{"formula": "Mo1 Pt1", "sg": "Pmma", "case": "+1% axial strain in the [100] direction", "xc": "revTPSS", "density of states within about 0.2 eV of the Fermi level [states/eV per atom]": 0.727, "mean Fermi velocity [10⁵ m/s]": 3.759}
{"formula": "As1 Pb1 Rb1", "sg": "P63mc", "xc": "PET-MAD-S 1.6+D3(BJ) (machine-learned potential)", "volume [Å³ per atom]": 34.4}
{"formula": "L12 FePd3", "case": "under an applied pressure of 5 GPa", "xc": "r2SCAN+SOC", "density of states within about 0.2 eV of the Fermi level [states/eV per atom]": 0.588, "largest spin moment on one atom [μB]": 3.480, "largest orbital moment on one atom, in size [μB]": 0.059, "lab value": "FePd3 (Cu3Au type, Pm-3m) at ambient pressure: ordered moment 2.73 μB (for Fe, 300 K, neutron diffraction and magnetization)"}
{"formula": "PbIn2O4", "sg": "R-3m", "xc": "rev-vdW-DF2", "energy of formation [eV per atom]": -1.44}
{"formula": "Au8 Bi1 In2", "sg": "P-1", "case": "+1.6% biaxial strain parallel to (100)", "xc": "DFT-r2SCAN", "density of states within about 0.4 eV of the Fermi level [states/eV per atom]": 0.311}
{"formula": "Co5 Ni1", "sg": "Cmmm", "case": "+0.8% axial strain in the [100] direction", "xc": "EAM (force field)", "energy relative to the unstrained cell [meV/atom]": 0.245, "uniaxial stress, positive in tension [GPa]": 0.705}
{"formula": "Br5 Cl1 Ti2", "sg": "Amm2", "case": "lattice parameters set to Zr2Br5Cl values", "xc": "HISS", "largest spin moment on one atom [μB]": 0.888}
{"formula": "Al5 P1 Ru6", "sg": "Immm", "xc": "HSEsol", "volume [Å³ per atom]": 12.6}
{"formula": "Al2 Ca2 S2 Se3", "sg": "P-3m1", "xc": "AK13", "mean electron mass [electron masses]": 0.34}
{"formula": "stannite Cu2ZnSiTe4", "sg": "I-42m", "case": "+3% biaxial strain in the (110) plane", "xc": "evGW0@r2SCAN", "computed band gap [eV]": 0.47, "lab value": "unstrained Cu2ZnSiTe4 (stannite, I-42m): band gap 1.47 eV (300 K, direct)"}
{"formula": "Bi4 Hf5", "sg": "I4/m", "case": "+1.6% biaxial strain parallel to (001)", "xc": "MACE-MPA-0 (machine-learned potential)", "energy relative to the unstrained cell [meV/atom]": 3.776, "mean in-plane stress, positive in tension [GPa]": 1.450}
{"formula": "CBrAs", "sg": "R3m", "case": "-1.5% biaxial strain in the (0001) plane", "xc": "HSE06+D3", "volume [Å³ per atom]": 32.8}
{"formula": "Au2 C1 Co1 Mg1", "sg": "P4/mmm", "xc": "DFT-PBEsol", "elastic constant C13 [GPa]": 107.3, "elastic constant C33 [GPa]": 234.0, "elastic constant C44 [GPa]": 27.42, "largest spin moment on one atom [μB]": 0.780, "Poisson's ratio (Hill average)": 0.400, "longitudinal speed of sound in a polycrystal [km/s]": 4.091}
{"formula": "carbon diselenide", "sg": "Pnma", "xc": "r2SCAN+D3(BJ)", "hole mass (harmonic mean over directions) [m_e]": 1.146}
{"formula": "TaIr3", "sg": "I4/mmm", "xc": "DFT-HSE06", "computed band gap [eV]": 0.00}
{"formula": "Cu2GaInO4", "sg": "P-3m1", "xc": "SevenNet-l3i5 (machine-learned potential)", "energy of formation [eV per atom]": -1.20}
{"formula": "SiGe", "sg": "P-6m2", "case": "+1.5% biaxial strain in the (10-10) plane, other dimensions held", "xc": "Tersoff (force field)", "remark": "without LO-TO splitting", "top optical phonon [cm⁻¹]": 480, "lab value": "Si0.5Ge0.5 (diamond-type random alloy, Fd-3m): highest zone-centre phonon 490 cm⁻¹ (film, 300 K, Raman scattering)"}
{"formula": "Hg2 Mg2 S3 Te1", "sg": "P4mm", "xc": "PET-OMat-S (machine-learned potential)", "energy of formation [eV per atom]": -0.61}
{"formula": "Ni2 Pt1 Si4 Ti1", "sg": "Pm", "xc": "DFT (LDA)", "remark": "doubtful: it includes the strain energy of another functional's geometry", "energy of formation [eV per atom]": -0.54}
{"formula": "Cr1 Rh5", "sg": "P4/mmm", "xc": "DFT-PBEsol", "density of states within about 0.2 eV of the Fermi level [states/eV per atom]": 1.131}
{"formula": "ZnTiF6", "sg": "Fm-3m", "case": "at 4 GPa", "xc": "DFT-r2SCAN", "volume [Å³ per atom]": 14.1}
{"formula": "N6 Ni1 Si6 Zn1", "sg": "Fm-3m", "xc": "PBEsol+DMFT", "largest lasting moment of a d shell in the paramagnet [μB]": 0.000, "largest instantaneous moment of a d shell [μB]": 0.745}
{"formula": "KHCO3", "sg": "P-1", "xc": "HSEsol", "computed band gap [eV]": 6.96}
{"formula": "Ge1 O4 U1", "sg": "I41/amd", "xc": "PBEsol+U", "net moment [μB per atom]": 0.33}
{"formula": "Al1 Cd1 Hf1 Pd1", "sg": "F-43m", "xc": "DFT-r2SCAN", "volume [Å³ per atom]": 17.6}
{"formula": "Al2 Ti3 W1", "sg": "P4/mmm", "xc": "DFT (LDA)", "volume [Å³ per atom]": 15.3}
{"formula": "N6 Sb4 Se1", "sg": "Pnnm", "case": "under an applied pressure of 2 GPa", "xc": "DFT-PBEsol", "volume [Å³ per atom]": 15.2}
{"formula": "Co1 Pd5 Pt2", "sg": "I4/mmm", "xc": "MACE-MPA-0 (machine-learned potential)", "volume [Å³ per atom]": 15.0}
{"formula": "C1 Sn1 Ta1 Zr1", "sg": "P3m1", "xc": "DFT-r2SCAN", "energy of formation [eV per atom]": -0.65}
{"formula": "Fe5 Te4", "sg": "I4/m", "xc": "DFT-HSE06", "computed band gap [eV]": 0.00}
{"formula": "O7 S1 W4", "sg": "R3", "xc": "DFT-HSE06", "computed band gap [eV]": 0.00}
{"formula": "plutonium tribromide", "case": "two-dimensional structure", "xc": "DFT (LDA)", "remark": "doubtful", "density of states within about 0.2 eV of the Fermi level [states/eV per atom]": 2.605, "spin polarisation near the Fermi level [%]": 100}